Crystal, Space group, Case, Functional, Remark, Result, experiment
monoclinic InSe, "C2/m, #12", -, optB86b-vdW, -, volume 26.4 Å³/atom, -
Nb₂Pt, "I4/mcm, #140", -, SevenNet-0 (machine-learned potential), without LO-TO splitting, top optical phonon 202 cm-1, -
InGa3P2Sb2, R3m, -, PET-OMat-S (machine-learned potential), without LO-TO splitting, top optical phonon 335 cm-1, -
CaMg₅Se₆, "C2/m, #12", +1% (100) biaxial strain, DFT-PBEsol, -, "energy relative to the unstrained cell 1.621 meV/atom; mean in-plane stress, positive in tension 1.214 GPa", -
BaMg₂SeS₂, "Immm, #71", +3% uniaxial deformation along [001], DFT-PBEsol, -, calculated band gap 1.61 eV, -
scheelite-type CaMoO₄, "I4₁/a, #88", +2% (110) biaxial strain, DFT-PBEsol, -, volume 13.1 Å³/atom, unstrained CaMoO4 (I41/a): volume 12.98 Å³/atom (diffraction)
Mg₄SeTe₃, "I4̄2m, #121", +1.6% (001) biaxial strain, r2SCAN+D4, -, calculated band gap 2.77 eV, -
GaBr₂I, "P6₃/mmc, #194", -0.5% (112̄0) biaxial strain, PET-OMat-S (machine-learned potential), -, "energy relative to the unstrained cell 0.180 meV/atom; mean in-plane stress, positive in tension -0.112 GPa", -
TaTiGe₂Si₂, "Amm2, #38", -, DFT-PBEsol, -, longitudinal speed of sound in a polycrystal 6.038 km/s; transverse speed of sound in a polycrystal 3.562 km/s; elastic Debye temperature 476.6 K, -
FePtAgNi₅, "P4/mmm, #123", -, DFT-HSE06, -, calculated band gap 0.00 eV, -
Ag2ZnSiS4, Pc, +3% biaxial strain in the (010) plane, DFT-PBEsol, -, calculated smallest direct gap 1.578 eV, "unstrained Ag2ZnSiS4 (Pc): optical gap 3.28 eV (at an unstated temperature, by diffuse reflectance spectroscopy)"
BaLuCuSe₃, "Cmcm, #63", -, DFT-r2SCAN, without LO-TO splitting, top optical phonon 191 cm-1, -